DFT results

| Formula | Space group | Case | Theory | Remark | Result | measured |
|---|---|---|---|---|---|---|
| Cu$_2$CdTiS$_2$Se$_2$ | Fmm2 | - | r²SCAN+rVV10 | - | average electron effective mass 0.85 mₑ | - |
| MgZnO$_2$ | P-4m2 | (001)-plane biaxial strain: -1% | r2SCAN | - | total energy per atom referenced to zero strain 0.856 meV atom⁻¹; average in-plane stress (tensile positive) -1.151 GPa | - |
| SrAuSi$_3$ | I4mm | - | r2SCAN | - | cell volume per atom 19 Å3/atom | - |
| YNbO4 | I41/amd | +4.5% shear strain between [100] and [001] | rev-vdW-DF2 | - | theoretical min. direct gap 4.102 eV | unstrained YNbO4 (C2/c): optical gap = 4.3 eV (luminescence excitation spectrum) |
| Al$_3$NP$_2$ | Imm2 | - | HSE06 | - | theoretical energy gap 1.1 eV | - |
| NaCl-type SnSb | - | - | PBEsol | - | formation enthalpy 0.0 eV per atom | - |
| HfZr$_3$Ge$_2$N$_2$ | P3m1 | - | vdW-DF-cx | - | electronic density of states near the Fermi level (within about 0.2 eV) 0.407 states/eV per atom | - |
| CsRbMg3SiAs4 | P2 | +4.5% shear strain between [010] and [100] | HSE06 | - | theoretical min. direct gap 1.790 eV | - |
| LuScCCl$_2$ | P2/m | - | rVV10 | doubtful: it relaxed to a cell whose proportions differ from the given one's by over 8% | average electron effective mass 0.56 mₑ | - |
| RbNaZnS$_2$ | C2/c | [010], [100] shear strain component = +1.8% | r2SCAN | - | mean nearest-neighbour (NN) spacing 2.620 Å; shortest center-to-vertex distance in the Na coordination polyhedron 2.705 Å; distance from Na to its farthest first-shell neighbor 2.732 Å | - |
| Hg$_2$Zn$_3$STe$_4$ | R3m | - | PET-OMAD-S+D3(BJ) (machine-learned potential) | - | B$_0$ 52 GPa | - |
| InAl$_3$PAs$_3$ | Pmm2 | uniaxial strain ∥ [010]: -2% | r²SCAN+D3(BJ)-ATM | without LO-TO splitting | highest Γ-point phonon frequency 432 1/cm | - |
| CsK$_2$TlCl$_4$ | P2/m | - | HSE06 | - | shear sound speed (polycrystalline) 1.559 km/s; Debye temperature derived from elastic moduli 157.7 K | - |
| Ta$_6$Ge$_2$P | P-62m | - | optB86b-vdW | - | electronic density of states near the Fermi level (within about 0.2 eV) 0.843 states/eV per atom | - |
| LaNiAs | I41md | - | MACE-MPA-0 (machine-learned potential) | - | lowest optical-branch frequency at the BZ center (negative for an imaginary mode) 71.69 1/cm | - |
| Ge$_2$SSe | I-42d | - | PBEsol | - | formation enthalpy 0.0 eV per atom | - |
| Sr$_2$HfAlO$_6$ | Fm-3m | - | HSE06 | without LO-TO splitting | highest Γ-point phonon frequency 813 1/cm | - |
| KZrF5 | Immm | -0.5% biaxial strain in the (001) plane | r²SCAN+SOC | - | cell volume per atom 20 Å3/atom | unstrained KZrF5 (P-1): volume = 13.64 Å³/atom (293 K, diffraction) |
| 2H-NbS2 | P63/mmc | +2.25% shear strain between [1-100] and [0001] | GFN1-xTB (tight binding) | doubtful: it relaxed to a cell whose proportions differ from the given one's by over 8% | lowest optical-branch frequency at the BZ center (negative for an imaginary mode) 31.23 1/cm | - |
| c-BN | - | uniaxial strain ∥ [111]: -0.5% | PET-OMat-S+D3(BJ) (machine-learned potential) | - | directionally averaged lattice thermal conductivity κ$_L$ at 300 K 824.7 W/(m·K); κ$_{ph}$(300 K) perpendicular to the c axis 810.8 W/(m·K); phonon thermal conductivity along the c-axis at 300 K 852.3 W/(m·K); lattice thermal conductivity (κ$_{xx}$ + κ$_{yy}$ + κ$_{zz}$)/3 at 300 K with one isotope per element 1685 W/(m·K) | unstrained BN (cubic, F-43m): thermal conductivity = 760 W/(m K) (300 K), thermal conductivity = 740 W/(m K) (296 K); unstrained BN (zincblende, F-43m): thermal conductivity = 740 W/(m K) |
| Ta$_4$ZrNbW$_2$Co$_4$ | Amm2 | - | PBEsol | - | cell volume per atom 15 Å3/atom | - |
| tetragonal PbTiO$_3$ | - | uniaxial strain ∥ [100]: -2% | HSE06 | - | theoretical energy gap 3.1 eV | - |
| Li$_2$Al$_2$SSe$_3$ | C2 | - | r2SCAN | - | ⟨d⟩ from the Li site to its 4 NNs 2.530 Å | - |
| AgBa$_2$Br$_5$ | C2/c | - | M06-SX | - | theoretical energy gap 3.9 eV | - |